First-principles data

Calculations on ZrTiSn in P-62m with GGA-PBEsol yield a volume of 20.3 Å³ per atom.
Calculations on monoclinic Cs6Ag3AuI2 in C2, no. 5 with HSE06 yield a volume of 58.7 Å³ per atom.
Calculations on orthorhombic Y4Cd4Al3Ga in Imm2, no. 44 with GGA-PBEsol yield a volume of 22.0 Å³ per atom.
With GGA-PBEsol, we obtain for tetragonal Cs3H2F in I4/mmm, no. 139 a volume of 28.6 Å³ per atom.
With r²SCAN+D3(BJ)-ATM, we obtain for trigonal In2AlN3 in P-3m1, no. 164 a volume of 11.1 Å³ per atom.
With r²SCAN, we obtain for orthorhombic palladium monogermanide a volume of 16.1 Å³ per atom. In the lab, PdGe (Pnma) shows a volume of 15.75 Å³/atom (diffraction).
With r²SCAN, we obtain for ilmenite-type magnesium metagermanate a volume of 9.7 Å³ per atom. When it is measured, the volume is 9.67 Å³/atom (diffraction).
With GGA-PBEsol, we obtain for tetragonal BaAgSn in P4/nmm, no. 129 a volume of 30.3 Å³ per atom.
Calculations on monoclinic Ru3Ni2Al5 in P2/m, no. 10 with PET-OMat-S (machine-learned potential) yield a volume of 13.0 Å³ per atom.
With r²SCAN, we obtain for orthorhombic Nb2TiVO8 in Cmmm, no. 65 a volume of 11.1 Å³ per atom.
Calculations on orthorhombic Li3CdTi4Al4Ga4 in Fmm2, no. 42 with HISS yield a volume of 15.4 Å³ per atom.
Calculations on orthorhombic Nb4B2SnSe in Amm2, no. 38 with r²SCAN yield a volume of 15.8 Å³ per atom.
Calculations on orthorhombic YTaN2O in Pmc21, no. 26 with LAK yield a volume of 13.4 Å³ per atom.
Calculations on Hf2NiGeSi in C2/m with GGA-PBEsol yield a volume of 15.6 Å³ per atom.
With SOGGA, we obtain for orthorhombic Zn2CdHgAs8 in C222, no. 21 a volume of 22.4 Å³ per atom.
Calculations on CaIrGaSn in Cmc21 with r²SCAN yield a volume of 20.6 Å³ per atom.
Calculations on hexagonal LaZnAsN in P63mc, no. 186 with PET-OMAD-S (machine-learned potential) yield a volume of 20.3 Å³ per atom.
With GGA-PBEsol, we obtain for HfNbTi2C4 in P-1 a volume of 10.8 Å³ per atom.
Calculations on CaAu5Ga in I-4m2 with PET-OMAD-S (machine-learned potential) yield a volume of 18.5 Å³ per atom.
Calculations on orthorhombic LaLu2NiAl3Ge2 in Amm2, no. 38 with GGA-PBEsol yield a volume of 19.1 Å³ per atom.
With r²SCAN, we obtain for orthorhombic InGa4P3As2 in Imm2, no. 44 a volume of 22.3 Å³ per atom.
Calculations on tetragonal KNaGdTaO5 in P4/nmm, no. 129 with r²SCAN yield a volume of 14.6 Å³ per atom.
With PET-MAD-S 1.6 (machine-learned potential), we obtain for Be6CdHgS8 in F-43m a volume of 17.0 Å³ per atom.
With r²SCAN, we obtain for tetragonal NbW4 in I4/m, no. 87 a volume of 16.3 Å³ per atom.
Calculations on tetragonal CoPt2Cu in P4/mmm, no. 123 with EAM (force field) yield a volume of 12.9 Å³ per atom.
With GGA-PBEsol, we obtain for Tl2VCl6 in Fm-3m a volume of 24.4 Å³ per atom.
With GGA-PBEsol, we obtain for monoclinic Y2SiGe2 in C2/m, no. 12 a volume of 20.3 Å³ per atom.
Calculations on Cs2KLi3Se3O12 in Imm2 with HSE06 yield a volume of 19.2 Å³ per atom.
Calculations on monoclinic Nb4CuNiAl6 in P2/m, no. 10 with r²SCAN yield a volume of 14.9 Å³ per atom.
With r²SCAN+rVV10, we obtain for cubic RhNiCuZn in F-43m, no. 216 a volume of 12.1 Å³ per atom.
Calculations on cubic Hf3Ag in Pm-3n, no. 223 with PET-OMAD-S (machine-learned potential) yield a volume of 20.1 Å³ per atom.
Calculations on tetragonal Nb2FeB2 in P4/mbm, no. 127 with r²SCAN (remark: doubtful) yield a volume of 11.4 Å³ per atom.